Task: estimate the rev-vdW-DF2 result for Ti2I5Br (Amm2) (+1% biaxial strain in the (001) plane).
Answer: average volume per atom 34.3 Å³ per atom

Q: What does r²SCAN give for LiScTe2 (Pnnm)?
A: The average volume per atom is 25.7 Å³ per atom.

Task: estimate the r²SCAN+rVV10 result for Pb3CdSSe3 (Imm2) ([100] axis strained uniaxially by +1%).
Answer: average volume per atom 27.0 Å³ per atom

Task: estimate the PET-OMat-S (machine-learned potential) result for BaCo2Sn2 (I4/mmm).
Answer: average volume per atom 23.4 Å³ per atom

Task: estimate the MACE-MPA-0 (machine-learned potential) result for HfBi2 (Pnma).
Answer: average volume per atom 26.9 Å³ per atom

Task: estimate the r²SCAN result for MgCd4S3Se2 (R3m).
Answer: average volume per atom 26.3 Å³ per atom

Q: What does HSE06 give for HfGeO4 (Cmmm) (under biaxial strain of -3.6% in the (100) plane)?
A: The average volume per atom is 10.3 Å³ per atom.
In the lab, unstrained HfGeO4 (I41/a) shows a volume of 10.34 Å³/atom (diffraction).

Q: What does PBEsol give for Mn4Co8ZnIn3 (Pm-3m) (under biaxial strain of -1% in the (110) plane)?
A: The average volume per atom is 12.1 Å³ per atom.

Q: What does PBEsol give for Ca2UAs2O10 (C2/m)?
A: The average volume per atom is 13.7 Å³ per atom.

Task: estimate the HSE06 result for Al4BP5 (R3m).
Answer: average volume per atom 18.8 Å³ per atom

Task: estimate the MACE-MPA-0 (machine-learned potential) result for In2Ga5N7 (R3m).
Answer: average volume per atom 12.9 Å³ per atom

Q: What does r²SCAN give for KPH (P1) ([100] axis strained uniaxially by -3%) (remark: doubtful: it relaxed to a cell whose proportions differ from the given one's by over 8%)?
A: The average volume per atom is 24.9 Å³ per atom.

Q: What does PET-OMat-S (machine-learned potential) give for ordered Ba0.5Sr0.5Ni3 (R-3m)?
A: The average volume per atom is 18.9 Å³ per atom.

Task: estimate the r²SCAN result for PtI3 (P321).
Answer: average volume per atom 34.9 Å³ per atom

Q: What does PET-OMat-S+D3(BJ) (machine-learned potential) give for 1T-PtS2 (under biaxial strain of +3% in the (10-10) plane)?
A: The average volume per atom is 18.0 Å³ per atom.
Experimentally, unstrained PtS2 (P-3m1) has a volume of 18.26 Å³/atom (diffraction).

Q: What does LDA give for HfWN2 (P-6) (under biaxial strain of -0.8% in the (10-10) plane)?
A: The average volume per atom is 11.1 Å³ per atom.